Computed values

| compound | symmetry | case | functional | result | measured |
|---|---|---|---|---|---|
| BaMn2P2 | I4/mmm | - | r2SCAN | cohesive energy 4.11 eV atom⁻¹ | - |
| skutterudite IrSb3 | - | - | r2SCAN | formation energy from the elements -0.41 eV atom⁻¹ | formation enthalpy = -182 kJ/mol, or -0.4716 eV/atom (powder, high-temperature direct synthesis calorimetry) |
| D88 Zr5Si3 | - | - | optB86b-vdW | lattice parameter a 7.974 Å; unit-cell parameter c 5.544 Å | a = 7.885 Å (hexagonal) |
| CsIO3 | No. 160 | - | SCAN | cell volume per atom 20.3 Å³/atom | volume = 20.37 Å³/atom (296 K, diffraction) |
| claudetite (As2O3) | No. 14 | - | SCAN | cell volume per atom 16.0 Å³/atom | volume = 16.56 Å³/atom (diffraction) |
| rock-salt SrO | Fm-3m | - | r2SCAN | theoretical band-gap energy 3.80 eV | band gap = 6.0 eV |
| CsCl-type ScPt | - | - | r²SCANh | cell volume per atom 17.7 Å³/atom | volume = 17.45 Å³/atom (diffraction) |
| Na6Si3OS8 | No. 14 | structure relaxed at the r²SCAN level | PBE0 | theoretical lowest direct bandgap 5.39 eV | - |
| HgCdSBr | No. 65 | - | r²SCAN0 | formation energy from the elements -0.38 eV atom⁻¹ | - |
| Lu5Si3 | P63/mcm | - | r²SCANh | cell volume per atom 22.4 Å³/atom | volume = 22.35 Å³/atom (diffraction) |
| KZn4(BO3)3 | P2/c | - | B3LYP | lattice parameter a 7.022 Å; b 5.037 Å; unit-cell parameter c 12.826 Å; interaxial angle β 94.32 deg | - |
| defect chalcopyrite ZnGa2Se4 | - | - | LAK | formation energy from the elements -0.80 eV atom⁻¹ | - |